* orthorhombic Zn3V2O8 (Cmce): HSE06 calculated lowest direct bandgap 4.40 eV [experiment: band gap = 2.96 eV (powder, UV-vis absorption edge with integrating sphere)]
* rhombohedral Ca3Nb4O14 (R-3m): HSE06 calculated lowest direct bandgap 2.31 eV
* Al2SbP (I-42d): HSE06 calculated lowest direct bandgap 1.80 eV
* orthorhombic Cs2BeTiS4 (Fddd): HSE06 calculated lowest direct bandgap 3.27 eV, calculated band gap with SOC 3.27 eV
* hexagonal WMoS4 (P-6m2): HSE06 calculated lowest direct bandgap 1.90 eV, calculated band gap with SOC 1.33 eV [experiment: Mo0.5W0.5S2 (alloy, P63/mmc): smallest direct gap = 1.86 eV (300 K, A exciton transition energy, exciton binding not added); WMoS4 (alloy, P63/mmc): band gap = 1.4 eV (photoluminescence at ambient conditions)]
* trigonal Ti2SnO6 (P-31m): HSE06 calculated lowest direct bandgap 4.03 eV, calculated band gap with SOC 3.53 eV, density ρ 5.37 g/cc, energy above the lowest-energy combination of other phases 61 meV atom⁻¹
* orthorhombic Tl2WO4 (Pnma): HSE06 calculated lowest direct bandgap 4.61 eV, calculated band gap with SOC 4.19 eV
* tetragonal Hf3SiO8 (I-42m): HSE06 calculated lowest direct bandgap 6.57 eV, calculated band gap with SOC 6.31 eV
* tetragonal TlAg2InS4 (I-4): HSE06 calculated lowest direct bandgap 0.88 eV, calculated band gap with SOC 0.88 eV
* monoclinic Na4Nb2S11 (C2): r²SCAN calculated lowest direct bandgap 1.99 eV, calculated band gap with SOC 1.91 eV
* monoclinic Y7As3Se6 (C2/m): HSE06 calculated lowest direct bandgap 0.54 eV, calculated band gap with SOC 0.40 eV
* tetragonal Li2BaGeS4 (I-42m): PBE0 calculated lowest direct bandgap 3.96 eV, density ρ 3.25 g/cc [experiment: band gap = 3.66 eV (tetragonal), density = 3.303 g/cm³ (tetragonal, X-ray density)]